{"compound": "Sb₄Se₃Te₃", "space_group": "#6", "method": "PBE+D3(BJ)", "formation energy [eV/atom]": -0.2}
{"compound": "Ni₆Pr₂Pt₃", "space_group": "#167", "method": "PBE", "formation energy [eV/atom]": -0.3}
{"compound": "K₂Se₅Sn₂", "space_group": "#15", "method": "LDA", "formation energy [eV/atom]": -0.7}
{"compound": "BrClCsIPb", "space_group": "#47", "method": "PBEsol", "formation energy [eV/atom]": -1.4}
{"compound": "In2Ag3Ge2", "space_group": "C2/m", "method": "r2SCAN", "remark": "doubtful: it includes the strain energy of another functional's geometry", "formation energy [eV/atom]": 0.2}
{"compound": "CuFeMn₂O₆", "space_group": "#146", "method": "PBEsol", "formation energy [eV/atom]": -1.4}
{"compound": "C₅Mo₂Ta₂Ti", "space_group": "#139", "method": "SevenNet-l3i5 (machine-learned potential)", "formation energy [eV/atom]": -0.4}
{"compound": "HfS₈Sn₂Zr", "space_group": "#156", "method": "PBE+D3(BJ)", "formation energy [eV/atom]": -1.1}
{"compound": "BN₃Sc₂", "space_group": "#164", "method": "PBE", "remark": "doubtful: it includes the strain energy of another functional's geometry", "formation energy [eV/atom]": -0.7}
{"compound": "Cd₃Mg₃S₅Se", "space_group": "#156", "method": "SevenNet-l3i5 (machine-learned potential)", "formation energy [eV/atom]": -1.0}
{"compound": "LaO₆TaZr", "space_group": "#149", "method": "PBE", "formation energy [eV/atom]": -3.3}
{"compound": "HfN₂Zr", "space_group": "#187", "method": "PBE", "formation energy [eV/atom]": -1.7}
{"compound": "C₃Hf₅N₃Nb", "space_group": "#156", "method": "MACE-MPA-0 (machine-learned potential)", "formation energy [eV/atom]": -1.4}
{"compound": "HfVO4", "space_group": "I-4m2", "system": "spins ferromagnetic", "method": "PBEsol", "formation energy [eV/atom]": -2.9}
{"compound": "In₄PSb₃", "space_group": "#215", "method": "LDA", "formation energy [eV/atom]": -0.1}
{"compound": "IPb₂Sb", "space_group": "#156", "method": "PBE", "formation energy [eV/atom]": -0.3}
{"compound": "AlPPb₂S₆", "space_group": "#225", "method": "PET-MAD-S 1.6 (machine-learned potential)", "formation energy [eV/atom]": -0.3}
{"compound": "Hf₂PbSe₆Sr", "space_group": "#38", "method": "PW91", "remark": "doubtful: it includes the strain energy of another functional's geometry", "formation energy [eV/atom]": -1.2}
{"compound": "As₂C₂HfTa₃", "space_group": "#156", "method": "PBE", "formation energy [eV/atom]": -0.3}
{"compound": "AlGa₂InSb₄", "space_group": "#160", "method": "LDA", "formation energy [eV/atom]": -0.1}
{"compound": "digold trioxide", "space_group": "#43", "expt.": "formation enthalpy -13 kJ/mol (powder, differential scanning calorimetry of thermal decomposition)", "method": "MACE-MPA-0 (machine-learned potential)", "formation energy [eV/atom]": -0.2}
{"compound": "CuLa₂NiSb₄", "space_group": "#115", "method": "PBEsol", "formation energy [eV/atom]": -0.8}
{"compound": "BaSrZr2O6", "space_group": "P4/mmm", "method": "LDA", "remark": "doubtful: it includes the strain energy of another functional's geometry", "formation energy [eV/atom]": -3.7}
{"compound": "InSeTeTl", "space_group": "#46", "method": "PET-OMAD-S (machine-learned potential)", "formation energy [eV/atom]": -0.4}